{"formula": "SnScMg2", "sg": "P4/mmm, No. 123", "case": "+1.2% (001) biaxial strain", "xc": "DFT-PBEsol", "remark": "without LO-TO splitting", "highest zone-center phonon frequency [cm⁻¹]": 267}
{"formula": "ZnAl2Se4 (zinc aluminum selenide)", "sg": "P-42m, No. 111", "xc": "DFT-PBEsol", "remark": "without LO-TO splitting", "highest zone-center phonon frequency [cm⁻¹]": 403}
{"formula": "In2AlGaSe4", "sg": "I-42m", "xc": "PET-MAD-S 1.6 (machine-learned potential)", "remark": "without LO-TO splitting", "highest zone-center phonon frequency [cm⁻¹]": 380}
{"formula": "BaMgAsBr", "sg": "P4/nmm", "case": "-1% biaxial strain in the (110) plane", "xc": "DFT-r2SCAN", "remark": "without LO-TO splitting", "highest zone-center phonon frequency [cm⁻¹]": 273}
{"formula": "Rh2AgSi", "sg": "P4/mmm, No. 123", "xc": "MACE-MPA-0 (machine-learned potential)", "remark": "without LO-TO splitting", "highest zone-center phonon frequency [cm⁻¹]": 301}
{"formula": "Hg3Mg2OTe4", "sg": "R3m, No. 160", "xc": "DFT-r2SCAN", "remark": "without LO-TO splitting", "highest zone-center phonon frequency [cm⁻¹]": 398}
{"formula": "SOCl2 (sulfurous dichloride)", "sg": "P21/m, No. 11", "xc": "r²SCAN+D3(BJ)", "remark": "without LO-TO splitting", "highest zone-center phonon frequency [cm⁻¹]": 1246}
{"formula": "Al2PtRh", "sg": "Cmmm, No. 65", "xc": "DFT-PBEsol", "remark": "without LO-TO splitting", "highest zone-center phonon frequency [cm⁻¹]": 340}
{"formula": "AlNiPtCo2Si", "sg": "I212121, No. 24", "case": "-1% (100) biaxial strain", "xc": "PET-OMAD-S (machine-learned potential)", "remark": "without LO-TO splitting", "highest zone-center phonon frequency [cm⁻¹]": 444}
{"formula": "KLiCu2Br4", "sg": "I222", "xc": "PBEsol+D3", "remark": "without LO-TO splitting", "highest zone-center phonon frequency [cm⁻¹]": 355}
{"formula": "V2O", "sg": "P-3m1, No. 164", "case": "using the Ti2O cell parameters", "xc": "DFT-HSE06", "remark": "without LO-TO splitting", "highest zone-center phonon frequency [cm⁻¹]": 422}
{"formula": "TeO2 (tellurium(IV) oxide)", "sg": "Fdd2, No. 43", "case": "+1% (001) biaxial strain", "xc": "DFT-PBEsol", "remark": "without LO-TO splitting", "highest zone-center phonon frequency [cm⁻¹]": 704, "experimental value": "unstrained TeO2 (alpha-TeO2 tetragonal, P41212): highest zone-centre phonon = 784 cm⁻¹ (single crystal, polarized Raman)"}
{"formula": "Sn2PdCo", "sg": "P-3m1, No. 164", "xc": "PET-OMat-S (machine-learned potential)", "remark": "without LO-TO splitting", "highest zone-center phonon frequency [cm⁻¹]": 218}
{"formula": "Ba3Lu2O7", "sg": "I4/mmm", "case": "+2% biaxial strain in the (110) plane", "xc": "DFT-PBEsol", "remark": "without LO-TO splitting", "highest zone-center phonon frequency [cm⁻¹]": 535}
{"formula": "BaCsAs", "sg": "P4/nmm, No. 129", "xc": "PET-OMat-S+D3(BJ) (machine-learned potential)", "remark": "without LO-TO splitting", "highest zone-center phonon frequency [cm⁻¹]": 118}
{"formula": "Ga3InNP2As", "sg": "Pmm2, No. 25", "case": "+3% biaxial strain in (001), no Poisson relaxation", "xc": "MACE-MPA-0 (machine-learned potential)", "remark": "without LO-TO splitting", "highest zone-center phonon frequency [cm⁻¹]": 423}
{"formula": "Sb4SSeTe4", "sg": "Pm, No. 6", "xc": "r²SCAN+D3(BJ)", "remark": "without LO-TO splitting", "highest zone-center phonon frequency [cm⁻¹]": 227}
{"formula": "Cu2AlBS4", "sg": "I-4", "case": "+1.6% biaxial strain in the (001) plane", "xc": "DFT-r2SCAN", "remark": "without LO-TO splitting", "highest zone-center phonon frequency [cm⁻¹]": 595}
{"formula": "HgLiN", "sg": "R3m, No. 160", "xc": "PET-OMat-S (machine-learned potential)", "remark": "without LO-TO splitting", "highest zone-center phonon frequency [cm⁻¹]": 1797}
{"formula": "NbRb3SeTe3", "sg": "R3m, No. 160", "case": "+1.2% (0001) biaxial strain", "xc": "DFT-PBEsol", "remark": "without LO-TO splitting", "highest zone-center phonon frequency [cm⁻¹]": 316}
{"formula": "SnIn2CdO6", "sg": "R-3, No. 148", "xc": "PET-MAD-S 1.6 (machine-learned potential)", "remark": "without LO-TO splitting", "highest zone-center phonon frequency [cm⁻¹]": 663}
{"formula": "CaInVF6", "sg": "P312", "case": "-2.25% uniaxial strain along [0001]", "xc": "DFT-HSE06", "remark": "without LO-TO splitting", "highest zone-center phonon frequency [cm⁻¹]": 505}
{"formula": "K2LiIrCl6", "sg": "I4/m", "xc": "DFT-r2SCAN", "remark": "without LO-TO splitting", "highest zone-center phonon frequency [cm⁻¹]": 331}
{"formula": "SnHfS2Te2", "sg": "P-3m1, No. 164", "xc": "DFT (LDA)", "remark": "without LO-TO splitting", "highest zone-center phonon frequency [cm⁻¹]": 322}